Computed values

r²SCAN+DMFT at 600 K with U = 4.1 eV predicts that calcite-type VBO$_3$ (u: 4.1, double counting: following, bands: r2scan, kelvin: 600) has a magnetic-ion contribution to the states at the poorer edge of the DMFT gap (0 if there is no gap or a wide band sets it) of 92 %.
DFT-PBEsol gives FeV$_2$N$_3$ in P$\bar{6}$m2 a bulk modulus B of 308 GPa.
DFT-r2SCAN gives Co2Pd7Te6 in C2 a formation energy of -0.27 eV per atom.
Measurements on KClO3 (P21/m) find a volume of 17.05 Å³/atom (diffraction). DFT-r2SCAN predicts that KClO$_3$ in P$\bar{6}$ has a mean atomic volume of 22.1 Å^3/atom.
DFT-r2SCAN predicts that ScGe$_3$N$_5$ in Pnma has a calculated direct gap E$_g$^dir of 2.59 eV.
r²SCAN+U predicts that Li$_2$FeO$_3$ in C2/c has a formation energy of -1.85 eV per atom.
r²SCAN+U predicts that AlMo(BO3)2 in Pnn2 has a bulk modulus B of 170 GPa.
DFT-r2SCAN gives MnNiCu2Al4 in R-3m a formation energy of -0.27 eV per atom.
r²SCAN+rVV10 gives CrZrSe$_3$F in P2$_1$/m a calculated monolayer E$_g$,dir − E$_g$ of 0.11 eV, a monolayer ionization potential of 5.64 eV, a vacuum-level shift from one side of a freestanding layer to the other of 0.00 eV, a calculated bandgap difference ΔE$_g$ (isolated layer minus bulk crystal) of 0.21 eV and a 2D magnetization M$_{2D}$ of a freestanding layer of 13.8 μB per nm².
r²SCAN+rVV10 gives Y2Sc2ZrP3 in I4mm a mean atomic volume of 20.4 Å^3/atom.
DFT-r2SCAN gives PdAl2O4 in C2/m a ρ$_{calc}$ of 5.38 g/cm³, an energy relative to the most stable decomposition products of 121 meV/atom and a cohesive energy of 5.64 eV per atom.
DFT-r2SCAN predicts that ZrTiMoMn$_3$ in P6$_3$mc has a bulk modulus B of 112 GPa.
DFT-r2SCAN predicts that BaSrYTaO$_6$ in P4$_2$/n has a magnetization M of 0.00 μ_B/atom.
DFT-HSE06 predicts that FeBeSi in Pnma has a calculated direct gap E$_g$^dir of 1.61 eV.
r²SCAN+rVV10 predicts that PtAlCrSe$_4$ in P2$_1$/m has a mean atomic volume of 21.8 Å^3/atom.
DFT-r2SCAN predicts that BiAlO3 in P21 has a formation energy of -2.24 eV per atom.